[DFT-PBEsol] Ba2La2Ag2SeS5 in Cm (remark: without LO-TO splitting): highest optical phonon frequency at Γ = 299 cm-1
[r²SCAN+D3(BJ)] V2Se in P4/nmm, on the lattice of V2Te (remark: without LO-TO splitting): highest optical phonon frequency at Γ = 324 cm-1
[MACE-MPA-0 (machine-learned potential)] Co-Ag-Sn compound CoAgSn4 in P4/mmm (remark: without LO-TO splitting): highest optical phonon frequency at Γ = 163 cm-1
[DFT-PBEsol] Cs2NaIrF6 in Fm-3m (remark: without LO-TO splitting): highest optical phonon frequency at Γ = 534 cm-1
[GFN1-xTB (tight binding)] lead germanide PbGe7 in I-42m (remark: without LO-TO splitting): highest optical phonon frequency at Γ = 218 cm-1
[PET-OMat-S (machine-learned potential)] Zn5S2SeTe2 in C2/m (remark: without LO-TO splitting): highest optical phonon frequency at Γ = 251 cm-1
[DFT-r2SCAN] lithium cadmium tin sulfide Li2CdSnS4 in I-42m (remark: without LO-TO splitting): highest optical phonon frequency at Γ = 373 cm-1
[PET-OMat-S (machine-learned potential)] Mg2BC2 in I4/mmm (remark: without LO-TO splitting): highest optical phonon frequency at Γ = 1425 cm-1
[PET-MAD-S 1.6 (machine-learned potential)] Y-Ru-Zn compound Y2Ru2Zn in Immm (remark: without LO-TO splitting): highest optical phonon frequency at Γ = 209 cm-1
[DFT-PBEsol] thallium selenide Tl2Se5 in I4/m (remark: without LO-TO splitting): highest optical phonon frequency at Γ = 202 cm-1
[DFT-PBEsol] ZnV2O6 in Amm2, +1% biaxial strain in the (001) plane (remark: without LO-TO splitting): highest optical phonon frequency at Γ = 1064 cm-1; vs measured: unstrained ZnV2O6 (C2/m): highest zone-centre phonon 914 cm⁻¹ (powder, Raman)
[MACE-MPA-0 (machine-learned potential)] Ir-In compound IrIn2 in C2/m, +1.5% biaxial strain in the (001) plane (remark: without LO-TO splitting): highest optical phonon frequency at Γ = 160 cm-1